Compound & Symmetry & System & Theory & Remark & Result & lab value \\
\hline
ordered Sc$_2$Se$_{1.5}$Te$_{1.5}$ & P1 & neutral point defect V$_\text{Se}$ (site 1 of 2), 30-atom cell & DFT-HSE06 & - & net spin moment of the cell 0.000 μB; largest spin moment on one atom 0.286 μB & - \\
N3 Nb1 Ta2 & P$\bar{6}$2c & point defect Hf$_\text{Ta}$ (6-fold site), 1 in 12 & DFT-PBE & doubtful: it includes the strain energy of another functional's geometry & substitution energy -1.5 eV & - \\
Cs1 H2 O4 P1 & P2$_1$/m & - & MACE-MPA-0 (machine-learned potential) & - & volume 15 Å³/atom & volume = 14.67 Å³/atom (diffraction) \\
ordered Ga$_{0.8}$Al$_{0.2}$Sb & Cm & - & HSE06@PBE & - & calculated widest gap near the Fermi level 0.890 eV; calculated gap between filled and empty levels 0.890 eV & Ga0.8Al0.2Sb (alloy, F-43m): band gap = 0.94 eV (300 K, cast ingot, p-type 8.6e17 to 2.8e18 cm-3, optical) \\
Hg1 In1(11$\bar{2}$0) slab & R$\bar{3}$m & 9.3 Å film & DFT-PBE & - & work function 3.9 eV & - \\
Cd2 Mg3 O6 Zn1 & P1 & - & DFT-PBEsol & - & energy of formation -1.9 eV/atom & - \\
Li2O & Fm-3m & (111) surface, 13.4 Å film & HSE06@PBE & - & calculated smallest direct gap 4.322 eV & - \\
NiSi & Pmmn & (001) surface, 9.4 Å film & DFT-PBEsol & - & work function 4.6 eV & NiSi (Pnma): work function = 4.82 eV \\
Ag5 Cu1 Sn2 & Pmm2 & neutral point defect V$_\text{Ag}$ (site 1 of 3), 32-atom cell, from the pure elements & DFT-r2SCAN & doubtful: it includes the strain energy of another functional's geometry & defect formation energy 0.2 eV & - \\
Al & Fm-3m & neutral O interstitial, 27-atom cell & DFT (LDA) & - & density of states within about 0.4 eV of the Fermi level 0.382 states/eV per atom & - \\
Hf3TiO8 & I-42m & neutral Ti-on-Hf antisite (8-fold site), 24-atom cell & HSE03 & - & calculated widest gap near the Fermi level 3.707 eV; calculated gap between filled and empty levels 3.707 eV & - \\
P2 Si1 Zn1(11$\bar{2}$0) slab & R3m & 3.8 Å film & DFT-PBEsol & - & surface energy 0.6 J/m2 & - \\
Ge1 N2 O1 Si1 & Cc & - & DFT (LDA) & - & calculated band gap 3.9 eV & - \\
ordered SnS$_{1.25}$Se$_{0.75}$ & Pm & two-dimensional structure, 2 layers & DFT-HSE06 & - & calculated smallest direct gap 1.696 eV & bulk SnS1.25Se0.75 (alloy, P-3m1): optical gap = 1.71 eV (300 K, piezoreflectance) \\
B4 Fe2 Mo1(001) slab & Immm & 12.5 Å film & DFT-PBEsol & - & work function 4.7 eV & - \\
SnGe2SeTe2 & P3m1 & neutral Te vacancy (6-fold site), 24-atom cell, from the pure elements & vdW-DF-C09 & doubtful: it includes the strain energy of another functional's geometry & defect formation energy 2.3 eV & - \\
LT-TiPtGe(110) slab & - & 10.5 Å film & DFT (LDA) & - & ionization energy 4.5 eV & - \\
rock-salt YBi & Fm-3m & (001) surface, 19.0 Å film & r²SCAN+rVV10 & - & density of states within about 0.2 eV of the Fermi level 0.087 states/eV per atom & - \\
Ag & - & thin film exposing the (001) face, about 10 Å thick, with In for the outermost Ag & DFT-PBEsol & - & mean distance to the nearest neighbour 2.867 Å; height between the outermost atoms 8.729 Å; distance from a replaced site to the nearest atom of the rest of the film 3.090 Å & - \\
IClF6 & Cm & - & DFT (LDA) & - & volume 14 Å³/atom & - \\
GeSi3C3Sn & P3m1 & Al substituting for Si (next to 3 C), 1 in 12 & DFT-PBEsol & doubtful & density of states within about 0.4 eV of the Fermi level 0.106 states/eV per atom & - \\
Mo1 N2 Ta1 & P3m1 & - & DFT-PBEsol & - & lattice constant a 5.725 Å; lattice constant c 5.743 Å & - \\
Bi1 Sb1 Sn1 Te4 & R3m & two-dimensional structure, 2 layers & r²SCAN+rVV10 & doubtful & electron affinity 4.4 eV & - \\
C5 Hf8 & R$\bar{3}$m & - & DFT-PBEsol & - & density of states within about 0.4 eV of the Fermi level 0.394 states/eV per atom & - \\
C1 Ge4 Si3(11$\bar{2}$0) slab & R3m & 3.7 Å film & DFT (LDA) & doubtful: it includes the strain energy of another functional's geometry & surface energy 0.8 J/m2 & - \\
hexagonal diamond Sn(0001) slab & P6$_3$/mmc & 15.1 Å film, hydrogen-capped & DFT-PBEsol & - & surface energy relative to the bulk and H2 molecules 0.374 J/m² & - \\
2H-WSe$_2$ & - & point defect Bi$_\text{Se}$, 1 in 16 & PBE+D3(BJ) & - & lattice constant a 3.284 Å; lattice constant c 13.04 Å; mean distance from the doped site to its 3 nearest neighbours 2.868 Å; change in volume per atom 2.129 % & - \\
Al5 Co1 Mo1 Ti1 & P4/mmm & neutral point defect V$_\text{Ti}$, 32-atom cell, from the pure elements & r²SCAN+rVV10 & doubtful: it includes the strain energy of another functional's geometry & defect formation energy 2.6 eV & - \\
BiSb3SeTe5 & Cm & - & PBE+D3(BJ) & - & lattice constant a 19.99 Å; lattice constant b 4.256 Å; lattice constant c 7.370 Å; density 6.892 g/cm³; mean distance to the nearest neighbour 3.011 Å; β of the conventional cell 97.16 ° & - \\
tetragonal WSi$_2$(001) slab & I4/mmm & 7.8 Å film & DFT-PBE & - & density of states within about 0.2 eV of the Fermi level 0.599 states/eV per atom & - \\
Pb1 S1 Se1 Sn1 & - & neutral point defect S$_\text{Se}$ in a sheet, 36-atom cell, from the pure elements & PET-MAD-S 1.6 (machine-learned potential) & - & defect formation energy -0.1 eV & - \\
Al6As2PSb3 & P31m & - & SCAN & - & mean electron mass 0.15 m_e & - \\